DFT results

Q: What does r²SCAN+rVV10 give for CsPa2Cl8 (space group P-1)?
A: The volume is 32 Å³ per atom.

Q: What does r²SCAN+rVV10 give for Sr2AuSb2 (space group C2/m)?
A: The volume is 31 Å³ per atom.

Q: What does r²SCAN give for La2CoCu3As4 (space group P-4m2)?
A: The volume is 18 Å³ per atom.

Q: What does r²SCAN give for Na2NiS2 (space group Cmc2_1)?
A: The volume is 19 Å³ per atom.

Q: What does r²SCAN+rVV10 give for Pb4PuTe5 (space group I4/mmm)?
A: The volume is 34 Å³ per atom.

Task: estimate the r²SCAN result for TaPd2Pt (space group I-4m2).
Answer: volume 15 Å³ per atom

Q: What does r²SCAN+U give for TlBa2FeO5 (space group Cmc21)?
A: The volume is 16 Å³ per atom.

Task: estimate the r²SCAN result for BaMgPdZn2 (space group Imm2).
Answer: volume 23 Å³ per atom

Task: estimate the r²SCAN result for Sc4Pb2N (space group I4/mmm).
Answer: volume 21 Å³ per atom

Task: estimate the r²SCAN result for Ti2VNi2Al5 (space group P4/mbm).
Answer: volume 14 Å³ per atom

Task: estimate the r²SCAN result for YPd7P2 (space group I4/mmm).
Answer: volume 16 Å³ per atom

Task: estimate the r²SCAN result for copper dialuminide (CuAl2) (space group Pnma).
Answer: volume 15 Å³ per atom
In the lab, CuAl2 (I4/mcm) shows a volume of 14.96 Å³/atom (diffraction).

Q: What does r²SCAN give for Ba8PdPtAg2 (space group P2/m)?
A: The volume is 48 Å³ per atom.

Task: estimate the r²SCAN result for SrZrPd2 (space group P4/mmm).
Answer: volume 22 Å³ per atom

Task: estimate the r²SCAN+rVV10 result for Y5BiSe4 (space group C2/m).
Answer: volume 25 Å³ per atom

Q: What does r²SCAN give for Pd2Te (space group I4/mmm)?
A: The volume is 18 Å³ per atom.